{"compound": "cobalt metal (111)", "space_group": "Fm-3m, cubic", "system": "d_slab = 6.1 Å", "method": "WC", "net spin moment [Bohr magnetons per atom]": 1.73}
{"compound": "FeNiB (010)", "space_group": "Ima2, orthorhombic", "system": "d_slab = 7.5 Å", "method": "vdW-DF-cx", "net spin moment [Bohr magnetons per atom]": 0.82}
{"compound": "MnCdV2O7", "space_group": "C2, monoclinic", "method": "optB86b-vdW", "remark": "not the ground state", "net spin moment [Bohr magnetons per atom]": 0.45}
{"compound": "Cs2MoTlF6 (110)", "space_group": "Fm-3m, cubic", "system": "d_slab = 10.1 Å", "method": "DFT-PBE", "net spin moment [Bohr magnetons per atom]": 0.30}
{"compound": "L12 Ni3Fe (111)", "system": "d_slab = 6.1 Å", "method": "DFT (LDA)", "net spin moment [Bohr magnetons per atom]": 1.22}
{"compound": "Ru3HgC", "space_group": "R-3m, rhombohedral", "method": "RPBE", "net spin moment [Bohr magnetons per atom]": 0.14}
{"compound": "Mn3Sn", "space_group": "P63/mmc", "method": "DFT (LDA)", "net spin moment [Bohr magnetons per atom]": 1.32}
{"compound": "MoCo2B4", "system": "(001) slab, thickness ≈ 12 Å, Fe substituted for the outermost Co", "method": "DFT (LDA)", "net spin moment [Bohr magnetons per atom]": 0.16}
{"compound": "CoCu (11-20)", "space_group": "R-3m, rhombohedral", "system": "d_slab = 8.6 Å", "method": "DFT-PBEsol", "net spin moment [Bohr magnetons per atom]": 0.82}
{"compound": "Fe5Ni", "space_group": "Cmmm, orthorhombic", "method": "DFT (LDA)", "net spin moment [Bohr magnetons per atom]": 2.33}
{"compound": "VSnSe4", "space_group": "P2/m", "system": "sheet, 1 layer", "method": "DFT (LDA)", "net spin moment [Bohr magnetons per atom]": 0.15}
{"compound": "Fe2AsCl", "space_group": "P4mm, tetragonal", "system": "freestanding sheet, 3-layer", "method": "DFT (LDA)", "net spin moment [Bohr magnetons per atom]": 1.15}
{"compound": "Rb2OsBr6", "space_group": "Fm-3m", "system": "(111) surface, 11.9 Å film", "method": "DFT-PBEsol", "net spin moment [Bohr magnetons per atom]": 0.22}
{"compound": "FeCo4", "space_group": "I4/mmm, tetragonal", "method": "DFT-PBEsol", "net spin moment [Bohr magnetons per atom]": 1.76, "experimental value": "Fe0.2Co0.8 (alloy): saturation moment per atom = 1.95 μB"}
{"compound": "RbFeCl3", "space_group": "P63/mmc, hexagonal", "method": "r²SCAN+rVV10", "net spin moment [Bohr magnetons per atom]": 0.80}
{"compound": "magnesium monoxide", "system": "(0001) slab, thickness ≈ 11 Å, Ni substituted for the outermost Mg", "method": "DFT-PBE", "net spin moment [Bohr magnetons per atom]": 0.39}
{"compound": "MnBi2Se2Te2", "space_group": "R3m, rhombohedral", "system": "freestanding sheet, 2-layer", "method": "rev-vdW-DF2", "net spin moment [Bohr magnetons per atom]": 0.71}
{"compound": "MnFe2CoNi2", "space_group": "P2/m, monoclinic", "method": "LDA (VWN)", "net spin moment [Bohr magnetons per atom]": 1.94}
{"compound": "FeNi4", "space_group": "C2/m, monoclinic", "method": "DFT-PBE", "net spin moment [Bohr magnetons per atom]": 1.02, "experimental value": "Fe0.2Ni0.8 (alloy, Fm-3m): saturation moment per atom = 1.06 μB (magnetization below 5 K)"}
{"compound": "vanadium(IV) oxide", "system": "(100) slab, ~9 Å thick", "method": "RPBE", "net spin moment [Bohr magnetons per atom]": 0.33}
{"compound": "Sr2SbVO6", "space_group": "Pm, monoclinic", "method": "revPBE", "net spin moment [Bohr magnetons per atom]": 0.07}
{"compound": "Cu2AlInSn2O8", "space_group": "C2/m, monoclinic", "method": "DFT-PBEsol", "net spin moment [Bohr magnetons per atom]": 0.03}
{"compound": "CoAg2Cu", "space_group": "C2/m, monoclinic", "method": "DFT-PBEsol", "net spin moment [Bohr magnetons per atom]": 0.41}
{"compound": "Sr3Ti2RuO9", "space_group": "P-3m1, trigonal", "method": "DFT-r2SCAN", "net spin moment [Bohr magnetons per atom]": 0.13}
{"compound": "Ni", "space_group": "Fm-3m", "system": "(001) surface, 19.3 Å film", "method": "DFT-PBE", "net spin moment [Bohr magnetons per atom]": 0.63}
{"compound": "CrZrN2 (110)", "space_group": "P4/mmm, tetragonal", "system": "d_slab = 6.6 Å", "method": "DFT-PBEsol", "net spin moment [Bohr magnetons per atom]": 0.76}
{"compound": "WCo3", "space_group": "Pm-3m", "method": "DFT-PBE", "net spin moment [Bohr magnetons per atom]": 0.18}
{"compound": "CoCuO4", "space_group": "Cmmm, orthorhombic", "method": "DFT-PBEsol", "net spin moment [Bohr magnetons per atom]": 0.31}
{"compound": "LiMnAsO4", "space_group": "I-4", "system": "(100) surface, 5.0 Å film", "method": "DFT-PBE", "net spin moment [Bohr magnetons per atom]": 0.71}
{"compound": "MnCo2Pd (110)", "space_group": "P4mm, tetragonal", "system": "d_slab = 5.8 Å", "method": "DFT-PBE", "net spin moment [Bohr magnetons per atom]": 1.99}
{"compound": "CsCl-type MnPd (110)", "system": "d_slab = 4.3 Å", "method": "DFT-PBEsol", "remark": "not the ground state", "net spin moment [Bohr magnetons per atom]": 2.31}
{"compound": "VCo3", "space_group": "I4/mmm", "method": "rev-vdW-DF2", "net spin moment [Bohr magnetons per atom]": 0.45}